Calculated properties

When Ca2TiZrO6 in P4/mcc (same cell size and shape as Sr2TiZrO6) is calculated with DFT-r2SCAN, the calculated smallest direct gap is 3.155 eV.
When Ru4CSi3 in R3 is calculated with DFT-PBEsol (remark: doubtful: the gap is so narrow that the bands may be crossed or inverted), the calculated smallest direct gap is 0.117 eV.
We ran HSE06@PBE on Sn2SbS2Cl3 in Cmc21 and found that its calculated smallest direct gap is 1.566 eV.
We ran GW (G0W0 from PBE) on ordered Zn0.5Hg0.5S in P-4m2 and found that its calculated smallest direct gap is 1.145 eV.
We ran DFT (LDA) on anatase-type tin dioxide in I41/amd (same cell size and shape as ZrO2) (remark: doubtful) and found that its calculated smallest direct gap is 1.612 eV. Experiment gives unstrained SnO2 (P42/mnm) a band gap of 3.6 eV (300 K, optical).
We ran rVV10 on PdPtSe4O10 in P-1 (under uniaxial strain of +2.4% in the [001] direction) and found that its calculated smallest direct gap is 0.769 eV.
When CsCl-type cesium bromide is calculated with AM05, the calculated smallest direct gap is 4.388 eV. As measured, CsBr (Pm-3m) has a band gap of 7.3 eV.
When AlB7N8 in Cm (under an applied pressure of 4 GPa) is calculated with r²SCAN+D3(BJ), the calculated smallest direct gap is 2.473 eV.
We ran HSE06@PBE on GaBPSb in P3m1 (+1.6% biaxial strain in the (10-10) plane, other dimensions held) and found that its calculated smallest direct gap is 1.503 eV.
When Ga3Al2N5 in R3m (+1.5% biaxial strain in the (0001) plane) is calculated with DFT-HSE06, the calculated smallest direct gap is 3.510 eV. As measured, Al0.4Ga0.6N (alloy, wurtzite, P63mc) has a band gap of 4.22 eV (film, 295 K, optical transmission).
We ran HSE06@PBE on rhombohedral tungsten disulfide and found that its calculated smallest direct gap is 2.459 eV. When it is measured, the smallest direct gap is 2.06 eV (3R, 77 K, A exciton transition energy, exciton binding not added).
When Li2H2SbCl in Pm (under an applied pressure of 2.5 GPa) is calculated with DFT-HSE06, the calculated smallest direct gap is 1.312 eV.